{"formula": "ω-Ta", "sg": "P6/mmm", "xc": "rev-vdW-DF2", "density of states within about 0.2 eV of the Fermi energy [states/eV per atom]": 1.049, "average Fermi velocity [10⁵ m/s]": 4.624}
{"formula": "tetragonal PtCu", "sg": "P4/mmm", "case": "+2.25% shear strain between [100] and [001]", "xc": "r2SCAN", "density of states within about 0.2 eV of the Fermi energy [states/eV per atom]": 0.820, "energy difference ΔE with respect to the unstrained lattice [meV per atom]": 1.932, "τ_shear [GPa]": 2.057}
{"formula": "fluorite-type SnO2", "sg": "Fm-3m", "xc": "PBE", "density of states within about 0.2 eV of the Fermi energy [states/eV per atom]": 0.032, "VRH shear modulus G [GPa]": 49.41, "Young's modulus E in the Hill approximation [GPa]": 135.1, "stiffness matrix element C11 [GPa]": 436.4, "stiffness matrix element C12 [GPa]": 35.87, "measured": "SnO2 (P42/mnm): shear modulus = 101.8 GPa (single crystal, average of measured elastic constants), Young's modulus = 230 GPa (typical, dense ceramic)"}
{"formula": "monoclinic Ni3RuGe4", "sg": "Pm", "case": "+1.2% uniaxial strain along [001]", "xc": "PBE", "density of states within about 0.2 eV of the Fermi energy [states/eV per atom]": 0.286}
{"formula": "rhombohedral PbSiGe2", "sg": "R3m", "case": "-2% uniaxial strain along [1-100]", "xc": "PBEsol", "density of states within about 0.2 eV of the Fermi energy [states/eV per atom]": 0.153, "average Fermi velocity [10⁵ m/s]": 6.204, "energy difference ΔE with respect to the unstrained lattice [meV per atom]": 2.483, "uniaxial normal stress (compression negative) [GPa]": -1.432}
{"formula": "CsCl-type RuSc", "case": "+1.5% uniaxial strain along [110]", "xc": "PBEsol", "density of states within about 0.2 eV of the Fermi energy [states/eV per atom]": 0.909, "average Fermi velocity [10⁵ m/s]": 5.239, "energy difference ΔE with respect to the unstrained lattice [meV per atom]": 1.580, "uniaxial normal stress (compression negative) [GPa]": 2.218}
{"formula": "rhombohedral Mo3Co5", "sg": "R32", "case": "on the lattice of W5Mo3", "xc": "PBEsol", "remark": "doubtful", "density of states within about 0.2 eV of the Fermi energy [states/eV per atom]": 1.248}
{"formula": "monoclinic Sn4InCuAu2", "sg": "P2/m", "xc": "optB86b-vdW", "density of states within about 0.2 eV of the Fermi energy [states/eV per atom]": 0.427}
{"formula": "tetragonal NiMgH2", "sg": "P4/mmm", "xc": "PBE", "density of states within about 0.2 eV of the Fermi energy [states/eV per atom]": 0.173, "average Fermi velocity [10⁵ m/s]": 7.839}
{"formula": "RhMn", "sg": "P4/mmm", "xc": "LDA", "remark": "not the ground state", "density of states within about 0.2 eV of the Fermi energy [states/eV per atom]": 1.136, "average Fermi velocity [10⁵ m/s]": 4.407, "spin polarization near the Fermi level [%]": 15.88, "largest local spin magnetic moment μ_spin [μB]": 0.939, "measured": "ordered moment = 2.3 μB (tetragonal CuAu (L1_0) type, for Mn, 77 K, neutron diffraction)"}
{"formula": "Hf4ZrCN4", "sg": "R3m", "case": "-1.2% uniaxial strain along [1-100]", "xc": "PBEsol", "density of states within about 0.2 eV of the Fermi energy [states/eV per atom]": 0.304}
{"formula": "NbWS2Te2", "case": "sheet, +1% biaxial strain in its plane", "xc": "rVV10", "density of states within about 0.2 eV of the Fermi energy [states/eV per atom]": 0.652}
{"formula": "rhombohedral Ga2PSb", "sg": "R3m", "case": "-3% biaxial strain in the (0001) plane, other dimensions held", "xc": "PBEsol", "density of states within about 0.2 eV of the Fermi energy [states/eV per atom]": 0.053, "energy difference ΔE with respect to the unstrained lattice [meV per atom]": 23.35, "average in-plane stress (tensile positive) [GPa]": -5.344}
{"formula": "CuNi2Sn", "sg": "Fm-3m", "xc": "revPBE", "density of states within about 0.2 eV of the Fermi energy [states/eV per atom]": 0.599, "average Fermi velocity [10⁵ m/s]": 5.714}
{"formula": "Pt3Se4Te2", "sg": "C2/m", "case": "at 1.5 GPa", "xc": "PBEsol", "remark": "doubtful", "density of states within about 0.2 eV of the Fermi energy [states/eV per atom]": 0.314}
{"formula": "cubic NiSi2", "sg": "Fm-3m", "case": "at 12 GPa", "xc": "WC", "density of states within about 0.2 eV of the Fermi energy [states/eV per atom]": 0.290, "average Fermi velocity [10⁵ m/s]": 6.340}
{"formula": "SrNi2Sb2", "sg": "P-4m2", "xc": "LDA", "remark": "doubtful", "density of states within about 0.2 eV of the Fermi energy [states/eV per atom]": 0.441}
{"formula": "IrMoO5", "sg": "Amm2", "case": "+2.4% biaxial strain in the (001) plane", "xc": "r2SCAN", "density of states within about 0.2 eV of the Fermi energy [states/eV per atom]": 0.278, "energy difference ΔE with respect to the unstrained lattice [meV per atom]": 24.19, "average in-plane stress (tensile positive) [GPa]": 12.04}
{"formula": "siderite (FeCO3)", "case": "+3% uniaxial strain along [1-100], other dimensions held", "xc": "r2SCAN", "density of states within about 0.2 eV of the Fermi energy [states/eV per atom]": 0.823, "spin polarization near the Fermi level [%]": -100, "largest local spin magnetic moment μ_spin [μB]": 3.687, "energy difference ΔE with respect to the unstrained lattice [meV per atom]": 5.609, "uniaxial normal stress (compression negative) [GPa]": 6.653, "measured": "unstrained FeCO3 (calcite type, R-3c): ordered moment = 5 μB (for Fe, neutron diffraction)"}
{"formula": "rhombohedral Fe2PI", "sg": "R-3m", "xc": "PBE", "density of states within about 0.2 eV of the Fermi energy [states/eV per atom]": 0.928, "average Fermi velocity [10⁵ m/s]": 2.010, "spin polarization near the Fermi level [%]": -48.12, "largest local spin magnetic moment μ_spin [μB]": 0.993}
{"formula": "trigonal SnMgLi2Y2", "sg": "P3m1", "case": "on the lattice of Y2Ag2MgSn", "xc": "PBE", "density of states within about 0.2 eV of the Fermi energy [states/eV per atom]": 0.892}
{"formula": "orthorhombic Ni3Pt3Fe2", "sg": "Cmmm", "case": "at 15 GPa", "xc": "PBE", "density of states within about 0.2 eV of the Fermi energy [states/eV per atom]": 0.831, "spin polarization near the Fermi level [%]": -54.04, "largest local spin magnetic moment μ_spin [μB]": 3.019}
{"formula": "WTaS4", "sg": "P-6m2", "case": "at 1.5 GPa", "xc": "rev-vdW-DF2", "density of states within about 0.2 eV of the Fermi energy [states/eV per atom]": 0.391}
{"formula": "trigonal Bi2AgSb2", "sg": "P-3m1", "case": "at 2 GPa", "xc": "LDA", "density of states within about 0.2 eV of the Fermi energy [states/eV per atom]": 0.467}
{"formula": "monoclinic Nb2Mo4N3", "sg": "C2/m", "xc": "PBEsol", "density of states within about 0.2 eV of the Fermi energy [states/eV per atom]": 0.634}
{"formula": "Ba2TiSnSe6", "sg": "P4/mmm", "xc": "PBE", "remark": "doubtful", "density of states within about 0.2 eV of the Fermi energy [states/eV per atom]": 0.492}
{"formula": "orthorhombic TiPbCSn", "sg": "Pmm2", "xc": "PBEsol", "density of states within about 0.2 eV of the Fermi energy [states/eV per atom]": 0.607, "spin polarization near the Fermi level [%]": -13.52, "largest local spin magnetic moment μ_spin [μB]": 1.027}
{"formula": "trigonal AlIn3N2P2", "sg": "P3m1", "case": "on the lattice of Ga3AlN2P2", "xc": "RPBE", "density of states within about 0.2 eV of the Fermi energy [states/eV per atom]": 0.075}
{"formula": "Mo3Cr3Si2", "sg": "R32", "case": "+1.5% uniaxial strain along [0001]", "xc": "PBEsol", "density of states within about 0.2 eV of the Fermi energy [states/eV per atom]": 0.647, "energy difference ΔE with respect to the unstrained lattice [meV per atom]": 2.866, "uniaxial normal stress (compression negative) [GPa]": 4.958}
{"formula": "rhombohedral Ti2Zr2HfN5", "sg": "R-3m", "case": "+2% uniaxial strain along [0001]", "xc": "PBE", "density of states within about 0.2 eV of the Fermi energy [states/eV per atom]": 0.362}
{"formula": "rhombohedral PtFe2CrTi4", "sg": "R3m", "case": "on the lattice of Ti4CrFe2Ni", "xc": "PBE", "remark": "doubtful", "density of states within about 0.2 eV of the Fermi energy [states/eV per atom]": 0.313}
{"formula": "tetragonal AlSc6B2Sb", "sg": "P4/mmm", "xc": "PBE", "density of states within about 0.2 eV of the Fermi energy [states/eV per atom]": 0.325}